r²SCAN run on tetragonal La3Mo2N3O4 [I-4m2] finished: density = 7.256 g/cm³, mean distance to the nearest neighbour = 2.147 Å, lattice constant a = 4.005 Å, lattice constant c = 20.40 Å, mean distance from the Mo site to its 5 nearest neighbours = 1.986 Å
LDA run on Mo4SSe7 [Cm] (remark: doubtful) finished: mean electron effective mass = 0.53 m_e
GGA-PBEsol run on Co4BC [I422] finished: volume = 8 Å³/atom
SCAN run on tetragonal Cu2ZnTiSe4 [I-42m] (remark: doubtful: it includes the strain energy of another functional's geometry) finished: formation energy = -0.7 eV/atom
LDA run on 1T-ZrS2, on the lattice of SnS2 finished: calculated band gap = 0.6 eV; vs experimental value: unstrained ZrS2 (1T octahedral layered, P-3m1): band gap 1.68 eV
GGA-PBEsol run on Al2PbSnO6 [Pmm2] (remark: doubtful) finished: density of states within about 0.2 eV of the Fermi level = 0.296 states/eV per atom
LDA run on monoclinic TaNbO5 [Pm], +1% uniaxial strain along [001] (remark: doubtful) finished: calculated band gap = 2.0 eV
SevenNet-0 (machine-learned potential) run on SrSbBr [Fmmm] finished: formation energy = -1.3 eV/atom